When ordered Al2Ge0.5Si0.5Te (Cm, no. 8) is calculated with HSE06, the theoretical E_gap is 0.6 eV.

When Bi3LuO6 (Pc, no. 7) (wavelength: 193) is calculated with HSE06, the refractive index n at 193 nm from the HSE06 band structure is 2.63 and the birefringence Δn (λ = 193 nm, HSE06 bands) is 0.307.

When a Pt2Mo(051) slab (Immm, no. 71) is calculated with r2SCAN, the work function is 5.2 eV.

When Sb2O2BrF (P-1, no. 2) is calculated with HSE06, the theoretical direct gap Eg^dir is 4.01 eV.

We ran r2SCAN, harmonic on Bi4Ba3O12 (Im-3m, no. 229) and found that its lowest Γ-point optical phonon frequency (r2SCAN, negative if imaginary) is 40 1/cm, its largest vibrational wavenumber at the Brillouin-zone centre (r2SCAN, LO shift omitted) is 526 1/cm, its min. cell-doubling phonon freq. (r2SCAN, imaginary as negative) is 40 1/cm, its r²SCAN minimum phonon frequency (negative if imaginary, otherwise set to 0) is 0 1/cm, its ω_max (r2SCAN) is 529 1/cm and its centre of gravity of the r²SCAN vibrational density of states is 239 1/cm.

When SrGeO3 (P-1, no. 2) is calculated with r2SCAN, the bulk modulus is 72 GPa. Experimentally, SrGeO3 (Pm-3m) has a bulk modulus of 203 GPa (powder, synchrotron X-ray diffraction at 22-55 GPa).

When Cu2Y14P6S7 (R-3m, no. 166) is calculated with r2SCAN, the transparency bandwidth above the lowest plasmon energy is 0.00 eV, the energy width of the hyperbolic regime is 0.00 eV, the chroma in the L*a*b* color space is 26, the CIELAB lightness is 42, the a* (redness/greenness) is 14 and the b* (yellowness/blueness) is -21.

We ran r2SCAN+rVV10 on BaAs (P-62m) and found that its volume is 36 Å^3/atom.

We ran r2SCAN on ScYLi2Ge2 (P-4m2, no. 115) and found that its density ρ is 4.30 g/cm3, its energy relative to competing phases is 308 meV/atom, its cohesive energy (E_coh) is 3.65 eV atom⁻¹ and its N(EF) is 0.11 per eV per atom.

We ran PBEsol on Os4Tc4CN (P-6m2, no. 187) and found that its bulk modulus is 402 GPa.

We ran PBEsol on the (0001) surface of V2CH2 (P-3m1) and found that its work function is 4.6 eV.

We ran r2SCAN+rVV10 on CaMgP8 (C2221) and found that its volume is 21 Å^3/atom.

We ran r2SCAN+rVV10 on Hf2RhIrBi2 (P-4m2) and found that its formation energy from the elements is -0.7 eV atom⁻¹.

When a Zn4Si8O23B2(101) slab (P1, no. 1) is calculated with r2SCAN, the E_surf is 1.0 J/m^2.

We ran r2SCAN on MgS2 (Pa-3, no. 205) and found that its volume is 19 Å^3/atom.

When CrLiN2 (I-42d, no. 122) is calculated with SCAN, the density ρ is 3.32 g/cm3 and the N(EF) is 0.23 per eV per atom.

When a Rb3As4OCl6F7(010) slab (P1, no. 1) is calculated with r2SCAN, the E_surf is 0.1 J/m^2.

When SnCsTeF (P4mm, no. 99) is calculated with HSE06 with spin-orbit coupling, the uniaxial spin fraction at the CB edge (HSE06) is 100 %, the CB-edge spin splitting Δc from HSE06 is 8 meV, the energy gap Eg from the HSE06 hybrid functional with spin–orbit interaction is 0.47 eV, the uniaxial share of the spin texture around the valence band maximum, calculated with HSE06 is 100 %, the VBM spin splitting (HSE06) is 6 meV and the HSE06 linear spin-splitting constant α_VBM is 1.00 eV Å.

When Al2Zr3 (P42/mnm, no. 136) is calculated with PBEsol, the G-modulus is 62 GPa and the modulus of elasticity in tension is 158 GPa.

When TiBeO3 (R-3, no. 148) is calculated with r2SCANh, the net magnetic moment μ is 0.0 μB/atom.

When Al2O3 (C2/m, no. 12) is calculated with r2SCAN, the theoretical direct gap Eg^dir is 5.19 eV. Experiment gives Al2O3 (α (sapphire), R-3c) a band gap of 8.8 eV.

We ran isotropic Eliashberg theory in r2SCAN on Ni2ScSi (P63/mmc, no. 194) and found that its isotropic Eliashberg Tc is 0.0 K.

When SnONH (P21/m, no. 11) is calculated with HSE06+D3, the volume is 11 Å^3/atom.

We ran HSE06+D3 on HfSnS4 (P-3m1) and found that its energy relative to competing phases is 0 meV/atom.